r²SCAN gives orthorhombic Cs₂SnF₄ [Cmcm] a formation energy of -2.7 eV/atom.
an estimate of Ce³⁺'s light (r²SCAN+U ΔSCF and a learned potential's force constants) predicts that Sr2LaAlO5 [Ima2] has an estimated Stokes shift of Ce³⁺ of 0.32 eV and an estimated width of each of Ce³⁺'s two emission bands at 300 K of 232 meV.
r²SCAN predicts that hexagonal HfN [P6₃/mmc] (ISPIN = 1) has a formation energy of -1.8 eV/atom. When HfN (cubic, Fm-3m) is measured, the formation enthalpy is -373.6 kJ/mol, or -1.936 eV/atom (298 K).
r²SCAN predicts that tetragonal BaPt₅Si [P4/mmm] has a net magnetic moment of 0.0 μB/atom.
r²SCAN gives triclinic NbSb₃O₈ [P-1] a volume of 13 Å³/atom.
r²SCAN+rVV10 predicts that the rhombohedral LiPaO₃(0001) surface [R-3] has an ionization energy of 6.5 eV.
HSE predicts that Be7Al2C2N4 [R-3c] has a calculated least direct gap of 4.99 eV.
r²SCAN gives the (110) surface of B5C6N5 [Cc] a surface energy of 0.7 J/m2.
r²SCAN gives the (10-19) surface of Nb3Pt2B7 [P-3m1] a work function of 4.8 eV.
r²SCAN+U predicts that tetragonal Al₂WO₆ [P4₂/mnm] has a density of 6.40 g/cm³ and an energy above competing phases of 4 meV/atom.
r²SCAN+U predicts that triclinic La₂₃GdCu₇AuO₄₈ [P1] has a shear modulus of 52 GPa and a Young's modulus of 136 GPa.
r²SCAN gives half-Heusler TiCoSb a net magnetic moment of 0.0 μB/atom.
r²SCAN predicts that triclinic NaFeB₂O₅ [P-1] has a formation energy of -2.2 eV/atom.
r²SCAN predicts that orthorhombic Na₂WO₄ [Fddd] has a shear modulus of 13 GPa and a Young's modulus of 35 GPa.
r²SCAN predicts that orthorhombic Rh₃Ta₄O₁₂ [Immm] has a density of 9.21 g/cm³, an energy above competing phases of 253 meV/atom and a cohesive energy of 6.52 eV/atom.
r²SCAN predicts that the (100) surface of Rb2MgAlGe2 [Pmma] (remark: on (100), O next to Mg and Rb, H to Ge, Mg and Rb) has a barrier to splitting adsorbed H2O in r2SCAN of 0.24 eV and a transition-state energy for splitting H2O in r2SCAN of -0.57 eV.
r²SCAN predicts that the tetragonal ScTiN₂(110) surface [P4/nmm] (slab: large) has an adsorption energy of H by r2SCAN of 0.17 eV.
r²SCAN gives CuAlSi2P4 [I-42m] a formation energy of -0.4 eV/atom.
r²SCAN+rVV10 predicts that orthorhombic ZnNiBr₄ [Cmcm] has a bulk modulus of 36 GPa.
r²SCAN predicts that tetragonal NaCu₁₅Zn₈Sn₈S₃₂ [P-4] (temperature: 300) has a lattice thermal conductivity in its best direction at 300 K by the Boltzmann equation in r2SCAN of 5.98 W/(m K), a mean lattice thermal conductivity with one isotope of each element at 300 K by the Boltzmann equation in r2SCAN of 5.92 W/(m K), a share of the heat-carrying phonons' scattering that is by four-phonon collisions at 300 K by the Boltzmann equation in r2SCAN of 15.9 %, a free path beyond which half of the heat is carried at 300 K by the Boltzmann equation in r2SCAN of 183.6 nm, a lattice thermal conductivity along a at 300 K by the Boltzmann equation in r2SCAN of 5.98 W/(m K) and a lattice thermal conductivity along b at 300 K by the Boltzmann equation in r2SCAN of 5.98 W/(m K).
r²SCAN+rVV10 gives GdHfW3(N2)(N3)23 [P1] a bulk modulus of 9 GPa.
r²SCAN+rVV10 gives NaMg2AlTe4 [I-42m] a volume of 33 Å³/atom.
r²SCAN+rVV10 predicts that the (101) surface of MgAlTe2I [I-42d] has a surface energy of 0.5 J/m2.
r²SCAN+rVV10 gives the trigonal BiAlTe₂(11-20) surface [P-3m1] (remark: perhaps lowered by a distortion) a surface energy of 0.2 J/m2.
r²SCAN predicts that hexagonal La₄Ni₁₇Ru₃ [P-62m] has a calculated band gap of 0.0 eV.
r²SCAN gives tetragonal CuTi₈Sn₇F₄₈ [P4/mmm] a formation energy of -3.1 eV/atom.
HSE gives orthorhombic Pb₃O₄ [Pbam] a net magnetic moment of 0.0 μB/atom.
RPBE gives the triclinic Ag₂In₈As₇Te₃(001) surface [P1] (remark: relaxed again to a volume 10% larger than its try's) an adsorption energy of H by RPBE of -0.24 eV, an adsorption energy of Cl by RPBE of -0.72 eV and an adsorption energy of H less that of Cl by RPBE of 0.48 eV.
r²SCAN gives LiTaW3Te2S6 [P63/mmc] a shear modulus of 33 GPa and a Young's modulus of 81 GPa.
r²SCAN predicts that monoclinic Sr₂Pt(OH)₂S₂ [C2/m] has a bulk modulus of 49 GPa.
r²SCAN+U gives orthorhombic NiCr₂O₄ [Imma] a density of 5.21 g/cm³ and an energy above competing phases of 22 meV/atom. Experiment gives NiCr2O4 (spinel, Fd-3m) a density of 5.27 g/cm³.
r²SCAN+rVV10 gives tetragonal CdZnBe₂Te₄ [I-4] a bulk modulus of 53 GPa.